Computed values

When MgZn3Ge4As8 (space group P1) is calculated with DFT (r2SCAN), the average volume per atom is 23.1 Å^3/atom.
When YNiP (space group P6_3/mmc) is calculated with hybrid DFT (HSE06), the density of states N(E) averaged over approximately E_F ± 0.2 eV is 0.310 states/eV per atom.
We ran PET-OMat-S (machine-learned potential) on BaAgGaSn2 (space group I4mm) and found that its formation enthalpy is -0.45 eV per atom.
We ran DFT-PBEsol on SrZnSeO5 (space group C2/c) and found that its formation enthalpy is -1.50 eV per atom.
When K2YBiTe4 (space group P2/m) is calculated with AM05, the formation enthalpy is -0.98 eV per atom.
When TiGeTe4 (space group P2_12_12) is calculated with MACE-MPA-0 (machine-learned potential), the average volume per atom is 28.7 Å^3/atom.
In experiments on unstrained Sn (beta-Sn, body-centred tetragonal, I41/amd), the highest zone-centre phonon is 125.1 cm⁻¹ (300 K, Raman scattering). We ran SevenNet-l3i5 (machine-learned potential) on white tin (Sn) (+1.5% strain applied along the [100] axis) (remark: without LO-TO splitting) and found that its highest phonon wavenumber at q = 0 (without LO–TO splitting) is 104 cm-1.
When Ca3PdAl3Ge2 (space group P-62m) is calculated with DFT (r2SCAN), the unit-cell parameter a is 6.964 angstrom, the cell length c is 4.370 angstrom, the ρ_calc is 4.097 g/cm³ and the avg. NN distance r_NN is 2.803 angstrom.